r2SCAN+rVV10 gives the (010) surface plane of TlCu3In6SiTe13 (space group P1) a surface energy γ of 0.34 J/m². r2SCAN predicts that Ba2PbSbO6 (space group R-3) has a formation enthalpy of -2.17 eV/atom. r2SCAN+rVV10 predicts that Cd6InSb4I3 (space group I-4m2) has a magnetic moment of 0.00 μ_B/atom. r2SCAN predicts that Ag7O8(SO4) (space group F-43m) has a calculated energy band gap of 0.00 eV. r2SCAN predicts that the (120) surface plane of HgGaAlGeAs4 (space group P222) has a surface energy γ of 0.65 J/m². r2SCAN gives rock salt scandium bismuthide (space group Fm-3m) a G of 36 GPa and a modulus of elasticity of 92 GPa. r2SCAN gives Si5As2 (space group C2/m) a magnetic moment of 0.00 μ_B/atom. As measured, MgNb2O6 (Pbcn) has an optical gap of 4.2 eV (single crystal, 15 K, optical absorption edge). r2SCAN gives columbite magnesium niobate a calculated energy band gap of 4.11 eV. r2SCAN+U predicts that Mg3VO4 (space group R-3m) (remark: without scattering by spins) has a lattice thermal conductivity along the a axis at 300 K from the Boltzmann transport equation with r2SCAN+U of 32.65 W m-1 K-1, a lattice thermal conductivity along the b axis at 300 K (BTE, r2SCAN+U) of 32.65 W m-1 K-1, a κL along c at 300 K (r2SCAN+U, phonon BTE) of 21.35 W m-1 K-1, a r2SCAN+U Boltzmann-transport lattice thermal conductivity κl along the highest-κ direction at 300 K of 32.65 W m-1 K-1 and an average κL at 300 K without isotope scattering (r2SCAN+U, phonon BTE) of 31.33 W m-1 K-1. an independent-particle absorption spectrum (r2SCAN+rVV10, shifted to HSE06's gap) gives Cd2AsI (space group Pmn21) a calculated optical absorption edge minus bandgap of 0.03 eV, a birefringence value (Δn) at λ = 589 nm of 0.332 and a refractive index n (λ = 589 nm) of 3.00. r2SCAN+U predicts that Sr2Ni3O8 (space group C2/m) has a formation enthalpy of -1.52 eV/atom. r2SCAN, Reuss's bound at 300 K gives gallium antimonate (GaSbO4) (space group I41md) a r2SCAN Reuss-averaged bulk modulus at 300 K of 201.9 GPa. r2SCAN predicts that rhombohedral Lu6MoO12 (space group R-3) has a pressure coefficient of the mean refractive index of 3.09 10⁻³ per GPa, a highest photoelastic stress coefficient of 6.23 per TPa, a maximum M2 (longitudinal acoustic mode) of 2.14 10⁻¹⁵ s³/kg and a maximum Brillouin figure of merit n⁷p²/(ρv) of 111 10⁻⁹ m² s/kg. HSE06 gives AuIrS2 (space group R-3m) (temperature: 300) a HSE06 κph(300 K) along the crystallographic c axis from the Peierls–Boltzmann equation of 51.92 W m-1 K-1. r2SCAN+rVV10 predicts that cubic perovskite BaMoO3 has a cell volume per atom of 13.2 A^3/atom. HSE06 gives ZnInPS (space group R3m) a calculated minimum direct band gap of 1.68 eV, a calculated band-gap energy (incl. SOC) of 1.63 eV, a theoretical density of 4.37 g/cc and an energy relative to competing phases of 64 meV/atom.